When Cd2P3Cl [C2/c, No. 15] is calculated with PBEsol, the calculated energy band gap is 1.1 eV. In experiments on it, the band gap is 1.87 eV (powder). When an ultrathin sheet of Mo2W2SeS3Te4 is calculated with GLLB-SC, the calculated energy band gap is 1.6 eV. We ran HSE06 on an ultrathin sheet of CrSiTe3 [R-3, No. 148] (1 layer) and found that its calculated energy band gap is 1.0 eV. In the lab, bulk CrSiTe3 (layered rhombohedral R-3) shows a band gap of 0.4 eV (single crystal, 300 K, UV-visible absorption). When Zr2HfSi3O12 [P2, No. 3] is calculated with HSE06@PBE, the calculated energy band gap is 6.5 eV. When Nb2MgSr3O9 [P-3m1, No. 164] is calculated with HSEsol, the calculated energy band gap is 4.1 eV. When a (001)-oriented B1 CaTe surface (9.4 Å film) is calculated with HSE06, the calculated energy band gap is 2.6 eV. In the lab, bulk CaTe (Fm-3m) shows an optical gap of 4.1 eV. We ran PBE on a (11-20) thin film of GaAlSbBi (about 9 Å thick (on the ordered crystal's own axes), with P for the outermost Bi) and found that its calculated energy band gap is 0.6 eV. When AlInN2 [Pmn21, No. 31] is calculated with HSEsol, the calculated energy band gap is 2.0 eV. As measured, Al0.5In0.5N (alloy, wurtzite, P63mc) has an optical gap of 2.56 eV (film, sputtered on sapphire, degenerate n-type 10^20-10^21 cm-3, Burstein-Moss shifted). When the (110) surface of InBi [F-43m] (14.2 Å film) is calculated with optB88-vdW, the calculated energy band gap is 0.0 eV. When the (11-20) surface of VTiCN [R3m] (4.4 Å film) is calculated with PBE, the calculated energy band gap is 0.0 eV. We ran LDA on SnGeSi2O8 [C2, No. 5] and found that its calculated energy band gap is 3.0 eV. We ran PBE+D2 on CaFeCoP2 [I-4m2] and found that its calculated energy band gap is 0.0 eV. When Ge4SnSiN8 [R3m, No. 160] is calculated with HSE06@PBE, the calculated energy band gap is 2.7 eV. We ran HSE06@PBE on an ultrathin sheet of BN [P-6m2, No. 187] (3 layers) and found that its calculated energy band gap is 5.7 eV. Experiment gives BN (P-6m2) an optical gap of 6.1 eV (film, 1 layer, 10 K, deep-UV reflectance and photoluminescence). When a (11-20)-oriented ZnMgSe2 surface [R3m, No. 160] (16.6 Å film) is calculated with HSE06@PBE, the calculated energy band gap is 2.8 eV. We ran r²SCAN on an ultrathin sheet of Pt3CrSe8 (remark: not the ground state) and found that its calculated energy band gap is 0.0 eV. We ran r²SCAN on Zr3Si3N8 [R3, No. 146] and found that its calculated energy band gap is 2.9 eV. We ran LDA on GaPdLi2 [F-43m, No. 216] and found that its calculated energy band gap is 0.0 eV. We ran PBE on a (10-10)-oriented GaN surface (8.4 Å film) and found that its calculated energy band gap is 1.5 eV. When bulk GaN (hexagonal, P63mc) is measured, the band gap is 3.36 eV (300 K). When Mg2GeSnN4 [Pc, No. 7] is calculated with HSE06@PBE, the calculated energy band gap is 2.8 eV. When a (11-20)-oriented GeS surface [R3m, No. 160] (7.5 Å film) is calculated with PBEsol (remark: doubtful: the cells may differ in a second way, such as a distortion that only some of them made, so their differences needn't come from the stated change), the calculated energy band gap is 0.8 eV. Measurements on bulk GeS (Pnma) find a band gap of 1.65 eV. We ran PBE on a (100)-oriented AlIn4P5 surface [I-4, No. 82] (4.6 Å film) and found that its calculated energy band gap is 0.0 eV. When Al0.2In0.8P (P63mc) is measured, the band gap is 1.8 eV (nanostructure, 300 K, broad cathodoluminescence peak assigned to the shell). We ran LDA (VWN) on B3P2Sb [I-4m2, No. 119] and found that its calculated energy band gap is 0.4 eV. We ran HSE06@PBE on a (110)-oriented BSbO4 surface [I41/amd, No. 141] (6.7 Å film) and found that its calculated energy band gap is 3.3 eV.